Simulation summary

We ran GGA-PBEsol on NiCo3Si8 (No. 65) and found that its a-axis length is 7.528 Å, its unit-cell edge length b is 10.65 Å and its lattice parameter c is 3.762 Å.

When stannic sulfide (No. 227) is calculated with GGA-PBEsol, the a-axis length is 10.34 Å.

We ran GGA-PBE on Si substituting for Ge in beta-Ge3N4 (P63/m) (1 in 12) and found that its a-axis length is 8.078 Å, its lattice parameter c is 3.095 Å, its average nearest-neighbor distance at the 4-coordinate dopant site is 1.760 Å and its ΔV/V (per-atom volumes) is -1.496 %.

When SnSi2Ge3 (No. 156) is calculated with GGA-PBE, the a-axis length is 4.102 Å and the lattice parameter c is 10.08 Å.

When Pb_Sb in chalcostibite copper antimony disulphide (No. 62) (sublattice concentration 1/8) is calculated with GGA-PBE, the a-axis length is 6.163 Å, the unit-cell edge length b is 3.855 Å, the lattice parameter c is 14.54 Å, the average nearest-neighbor distance at the 3-coordinate dopant site is 2.782 Å and the ΔV/V (per-atom volumes) is 1.339 %.

We ran GGA-PBEsol on Ni_Al in CuPt-ordered Ga0.5Al0.5As (No. 160) (sublattice concentration 1/7) and found that its a-axis length is 3.989 Å, its lattice parameter c is 19.55 Å, its average nearest-neighbor distance at the 4-coordinate dopant site is 2.308 Å and its ΔV/V (per-atom volumes) is -1.361 %.

When I_Te in SnGeSeTe (No. 160) (sublattice concentration 1/7) is calculated with GGA-PBEsol, the a-axis length is 4.227 Å, the lattice parameter c is 20.50 Å, the average nearest-neighbor distance at the 3-coordinate dopant site is 3.105 Å and the ΔV/V (per-atom volumes) is 0.855 %.

In the lab, NiSi (Pnma) shows a = 5.186, b = 3.331 Å (orthorhombic Pnma, Pnma setting, powder XRD, on the paper's own axes). We ran r2SCAN meta-GGA on orthorhombic nickel monosilicide (No. 62) (remark: doubtful: the k-mesh, or the interpolation on it, may be too coarse) and found that its a-axis length is 5.102 Å, its unit-cell edge length b is 3.357 Å and its lattice parameter c is 5.555 Å.

When W_Re in cubic rhenium(VI) oxide (No. 221) (sublattice concentration 1/8) is calculated with r2SCAN meta-GGA, the a-axis length is 3.752 Å, the average nearest-neighbor distance at the 6-coordinate dopant site is 1.892 Å and the ΔV/V (per-atom volumes) is 0.456 %.

We ran GGA-PBE on Ga_Si (site 1 of 5) in GeSi5C5Sn (No. 156) (sublattice concentration 1/20) and found that its a-axis length is 3.273 Å, its lattice parameter c is 16.79 Å, its average nearest-neighbor distance at the 4-coordinate dopant site is 2.070 Å and its ΔV/V (per-atom volumes) is 1.052 %.

When P_Se (site 3 of 4) in ordered In0.5Ga0.5Se (No. 156) (P doping level: 6.25%) is calculated with PBE+D3(BJ), the a-axis length is 3.906 Å, the lattice parameter c is 15.91 Å, the average nearest-neighbor distance at the 3-coordinate dopant site is 2.365 Å and the ΔV/V (per-atom volumes) is -1.856 %.

We ran rVV10 on SnGe3TeSe3 (No. 6) and found that its a-axis length is 4.771 Å, its unit-cell edge length b is 4.056 Å, its lattice parameter c is 11.32 Å, its ρ_calc is 5.314 g/cc, its mean nearest-neighbor separation is 2.687 Å and its mean nearest-neighbour (NN) distance of tellurium for a coordination number of 3 is 2.915 Å.

We ran r2SCAN meta-GGA on Al6P2As3Sb (No. 8) and found that its a-axis length is 6.952 Å, its unit-cell edge length b is 12.04 Å, its lattice parameter c is 6.607 Å, its ρ_calc is 3.425 g/cc, its mean nearest-neighbor separation is 2.429 Å and its conventional unit-cell parameter β is 90.00 degrees.

When PtCu3Al8 (C222) is calculated with GGA-PBEsol, the a-axis length is 4.908 Å, the unit-cell edge length b is 8.483 Å and the lattice parameter c is 8.592 Å.

When Mo_Nb in NbVSe4 (No. 187) (sublattice concentration 1/4) is calculated with PBE+D3(BJ), the a-axis length is 3.356 Å, the lattice parameter c is 12.01 Å, the average nearest-neighbor distance at the 6-coordinate dopant site is 2.540 Å and the ΔV/V (per-atom volumes) is -0.669 %.

We ran r2SCAN meta-GGA on ordered Ga0.5Al0.5Sb (No. 8) (remark: doubtful: the cells may differ in a second way, such as a distortion that only some of them made, so their differences needn't come from the stated change) and found that its a-axis length is 5.973 Å, its unit-cell edge length b is 5.661 Å, its lattice parameter c is 5.929 Å, its ρ_calc is 6.146 g/cc, its mean nearest-neighbor separation is 2.839 Å and its mean nearest-neighbour (NN) distance of aluminum for a coordination number of 5 is 2.894 Å.